Se5S [C2], neutral vacant Se site (site 3 of 3), 36-atom cell, Se-rich
functional: PBE+D3(BJ)
formation energy: 1.31 eV

AuCuSn2 [Imm2]
functional: PET-OMat-S (machine-learned potential)
Voigt–Reuss–Hill shear modulus: 27.76 GPa
polycrystalline Young's modulus (Hill): 74.19 GPa
Poisson's ratio ν_H in the Hill approximation: 0.336
longitudinal acoustic velocity (polycrystalline average): 3.437 km s⁻¹
S-wave velocity of the polycrystalline material: 1.707 km s⁻¹
elastic Debye temperature θ_D: 204.5 K

In2GaAs3, (11-20) film, about 11 Å thick ({110} on the underlying cubic axes)
functional: HSE06@PBE
calculated minimum vertical band gap: 1.154 eV

half-Heusler TiNiSi
functional: PET-OMat-S (machine-learned potential)
incompressibility: 139 GPa

Li2MnFeAs2O8 [Pmc2_1]
functional: DFT-PBE
remark: not the ground state
largest atomic spin magnetic moment: 4.119 Bohr magnetons
formation energy referenced to the Pnma phases of LiMnAsO4 and LiFeAsO4: 2.358 meV/atom

wolframite-type ScTaO4, (001) face, 7.7 Å film
functional: DFT-PBEsol
ionisation energy: 6.52 eV

CsNaCl2 [R-3m], (11-20) face, 6.7 Å film
functional: DFT-PBE
ionisation energy: 5.47 eV

Ru2GeSi [P4/mmm], As substituting for Si, 25% As
functional: DFT-r2SCAN
DOS near E_F (about ±0.4 eV): 0.227 states/eV per atom

HfTaSi [Pnma]
functional: DFT-PBEsol
calculated band gap E_g: 0.00 eV

SnO [Pbcm]
functional: rev-vdW-DF2
formation energy: -1.41 eV per atom
experiment: SnO (P4/nmm): formation enthalpy = -280.7 kJ/mol (298 K)

Co2PtSi6 [P-3m1], (10-10) face, 6.6 Å film
functional: DFT-r2SCAN
remark: doubtful: it includes the strain energy of another functional's geometry
specific surface energy: 1.80 J m-2

CaCo2P2 [I4/mmm]
functional: DFT (LDA)
DOS near E_F (about ±0.2 eV): 0.566 states/eV per atom
spin polarization near the Fermi level: 25.23 %
largest atomic spin magnetic moment: 0.535 Bohr magnetons
experiment: ordered moment = 0.32 μB (collapsed tetragonal, powder, for Co, neutron diffraction)

LaSbO4 [Pbcn], (100) face, 8.1 Å film
functional: PBE0@PBE
calculated minimum vertical band gap: 4.961 eV

Ru2WN3 [P3m1], neutral vacant Ru site (site 1 of 4), 48-atom cell, from the pure elements
functional: DFT-r2SCAN
remark: doubtful: it includes the strain energy of another functional's geometry
formation energy: 1.14 eV

Mg2AsI [R3m], (11-20) face, 11.0 Å film
functional: DFT-PBEsol
specific surface energy: 0.35 J m-2

monoclinic ZnWO4, (001) face, 10.0 Å film
functional: PET-OMAD-S (machine-learned potential)
specific surface energy: 1.03 J m-2

Ca2OsH6 [Fm-3m]
functional: DFT-PBE
remark: doubtful: it includes the strain energy of another functional's geometry
formation energy: -0.61 eV per atom

open-framework Si (Si24), neutral vacancy (site 3 of 3), 36-atom cell, from the pure elements
functional: DFT (LDA)
remark: doubtful: it includes the strain energy of another functional's geometry
formation energy: 3.81 eV

V3RuCo2Si3 [Imm2], (100) surface, 5.8 Å film
functional: DFT-PBEsol
nearest-neighbor distance averaged over all atoms: 2.278 Å
slab thickness between the outermost nuclei: 4.073 Å
min. internuclear distance: 2.192 Å

CrAu7 [Fm-3m]
functional: DFT-r2SCAN
DOS near E_F (about ±0.4 eV): 0.295 states/eV per atom
spin polarization near the Fermi level: -4.54 %
largest atomic spin magnetic moment: 3.878 Bohr magnetons

LiBiCl4 [C2/m], 2D sheet, 1 layer
functional: HSE06@PBE
ionisation energy: 8.12 eV

InGaN2 [Cm], C substituting for N (site 6 of 6), 1 in 18
functional: DFT-PBE
energy of substitution: 2.94 eV

AgAl5 [P2/m]
functional: DFT (LDA)
unit-cell edge length a: 4.845 Å
cell length b: 2.886 Å
unit-cell parameter c: 6.803 Å
density ρ: 4.239 g/cm^3
nearest-neighbor distance averaged over all atoms: 2.784 Å
cell angle beta (conventional cell): 90.25 deg

HfZrSi2O8 [I-4m2], B substituting for Si (site 2 of 2), 25% B
functional: LAK
net spin magnetic moment per cell: 1 Bohr magnetons
largest atomic spin magnetic moment: 0.209 Bohr magnetons